DFT-PBEsol run on tetragonal Au₂SrAs₂(1 0 0) surface (P4/nmm), 4.5-Å-thick slab finished: mean density of states in a window of roughly ±0.2 eV centred on E_F = 0.436 states/eV per atom
PBE+D3(BJ) run on Hf3ZrS6Se2 (Cm) finished: cell parameter a = 24.22 Å, unit cell dimension b = 3.640 Å, cell length c = 6.290 Å
DFT-PBEsol run on trigonal TaCr₃CN₃ (P3m1) finished: average volume per atom = 9 Å3/atom
DFT (r2SCAN) run on orthorhombic HgCd₂S₃ (Cmc2₁) finished: formation enthalpy = -0.6 eV/atom
DFT-PBEsol run on triclinic ordered Ga₀.₂₅Al₀.₇₅P₀.₅As₀.₅ (P1), aluminum-site titanium (next to 1 As and 3 P), 1 in every 12 substituted finished: net spin magnetization integrated over the cell = 0.999 μB, maximum atom-resolved spin moment = 0.716 μB
DFT-PBEsol run on trigonal Se (P3₂21), substitutional antimony dopant, doped at 1 in 27, biaxially strained by +1.6% in the (0001) plane finished: cell parameter a = 4.123 Å, cell length c = 5.092 Å, doped-site bond distance d_avg, averaged over the 2 nearest neighbours = 2.671 Å, relative variation of the volume per atom = 0.421 %
DFT-PBE run on rhombohedral InAl₂ScO₆ (R3) (remark: doubtful: it includes the strain energy of another functional's geometry) finished: alloy formation enthalpy from the R3 parent compounds ScIn₃O₆ and ScAl₃O₆ = 16.09 meV per atom
r2SCAN+D3(BJ)-ATM run on cubic CdH₂(1 1 1) surface (Fm3̄m), 8.8-Å-thick slab finished: ionization energy = 4.6 eV
DFT (r2SCAN) run on hcp Ir (P6₃/mmc), substitutional manganese dopant, 6.25% Mn substitution finished: mean density of states in a window of roughly ±0.4 eV centred on E_F = 1.094 states/eV per atom, degree of spin polarisation around E_F = 3.24 %, net spin magnetization integrated over the cell = 3.056 μB, maximum atom-resolved spin moment = 3.680 μB
DFT-PBEsol run on orthorhombic tridymite (SiO₂) (C222₁), (1 1 0) slab, 4.3-Å-thick slab finished: avg. NN distance r_NN = 1.641 Å, vertical distance between the film's topmost and bottommost nuclei = 2.267 Å, shortest interatomic distance = 1.623 Å
HSE06@PBE run on cubic CdS(1 1 0) surface (F4̄3m), 6.3-Å-thick slab finished: ionization energy = 6.6 eV [observed: CdS (phase not stated): ionisation energy = 6.7 eV (single crystal, (110) face, 1x1 surface)]
PBE+D3(BJ) run on trigonal ordered CdS₀.₅Se₀.₅(112̄0) surface (P3m1), 6.4-Å-thick slab finished: electron affinity = 4.1 eV
HSE06@PBE run on trigonal YBiO₃(112̄0) surface (P3m1), 5.6-Å-thick slab finished: calculated lowest direct band-gap energy E_dir = 3.495 eV [observed: YBiO3 (defective fluorite-type cubic, Fm-3m): smallest direct gap = 3.6 eV (film, spectroscopic ellipsometry and optical transmission)]
DFT-PBEsol run on trigonal ordered Ge₁.₅Si₁.₅C (P3m1) finished: mean density of states in a window of roughly ±0.4 eV centred on E_F = 0.273 states/eV per atom
DFT-PBE run on Co2PtNiAl4 (Amm2) finished: cell parameter a = 4.139 Å, unit cell dimension b = 5.879 Å, cell length c = 8.316 Å, ρ = 7.870 g/cm3, avg. NN distance r_NN = 2.507 Å, average bond length from Ni to its 14 closest atoms = 2.714 Å
DFT-PBE run on AlTi, (110) film, around 10 Å thick, {100} surface in the parent cubic setting, substitutional Si on the outermost Al sites finished: mean density of states in a window of roughly ±0.2 eV centred on E_F = 0.836 states/eV per atom, degree of spin polarisation around E_F = 0.18 %, maximum atom-resolved spin moment = 0.058 μB
PBE+D3 run on rhombohedral Ag(0001) surface (R3̄m), 21.0-Å-thick slab (remark: doubtful: it includes the strain energy of another functional's geometry) finished: surface energy per unit area = 1.4 J/m² [observed: Ag (Fm-3m): mean surface energy = 1.14 J/m²]
DFT-PBEsol run on delta-WN (P-6m2), (11-20) surface, 8.6 Å film finished: electron work function = 4.6 eV [observed: WN (phase not stated): work function = 5 eV (capacitor top electrode material)]
DFT-PBEsol run on tetragonal TiCdCu₂S₄(1 0 0) surface (I4̄2m), 10.9-Å-thick slab finished: ionization energy = 6.3 eV
MACE-MPA-0 (machine-learned potential) run on VSe₂, vanadium-site titanium in a sheet, in-plane biaxial strain ε = +1.6%, substitution fraction 1/12 (remark: not the ground state) finished: ΔE_sub = -1.2 eV
PET-OMat-S (machine-learned potential) run on SnGe2SeTe2 (P3m1) finished: wavenumber of the lowest-lying optical phonon at the Brillouin zone centre (negative if imaginary) = 43.32 1/cm
HSE06@PBE run on α-NaS (P-62m), (10-10) surface, 4.4 Å film finished: electron affinity = 1.9 eV
SevenNet-l3i5 (machine-learned potential) run on trigonal GaSc₅N₆ (P3̄m1), neutral nitrogen vacancy (site 3 of 3), relative to the pure elements, supercell of 48 atoms finished: E_form = 2.2 eV
PET-MAD-S 1.6 (machine-learned potential) run on monoclinic MoW₆ (C2/m) finished: average volume per atom = 16 Å3/atom
Stillinger-Weber (force field) run on monoclinic ordered Cd₀.₂₅Hg₀.₂₅Zn₀.₅Se₀.₇₅S₀.₂₅ (Pm) finished: bulk elastic modulus = 66 GPa
DFT (LDA) run on trigonal NbSi₃C₄ (P3m1) finished: mean density of states in a window of roughly ±0.4 eV centred on E_F = 0.312 states/eV per atom
DFT (LDA) run on orthorhombic Al₂ScLaO₆(1 0 0) surface (Imm2), 10.7-Å-thick slab (remark: doubtful: the cells may differ in a second way, such as a distortion that only some of them made, so their differences needn't come from the stated change) finished: electron affinity = 2.4 eV
DFT (LDA) run on monoclinic ordered WSe₁.₅Te₀.₅ (C2/m), sheet, 1L nanosheet finished: calculated band gap = 1.4 eV
DFT-PBE run on KSn2AsBr2 (P-6m2), (11-20) surface, 6.3 Å film finished: calculated band gap = 0.2 eV
SevenNet-0+D3(BJ) (machine-learned potential) run on trigonal Sn₂TiS₃Se₃ (P3m1), tin-site antimony (site 2 of 2), 1 in every 8 substituted finished: ΔE_sub = 0.7 eV
HSE06@PBE run on wurtzite GaP(101̄0) surface, 6.6-Å-thick slab finished: calculated lowest direct band-gap energy E_dir = 2.373 eV [observed: GaP (wurtzite, P63mc): band gap = 2.13 eV (nanostructure, 4 K)]
optB88-vdW run on tetragonal LaC₂(1 1 0) surface, 8.3-Å-thick slab finished: electron work function = 2.5 eV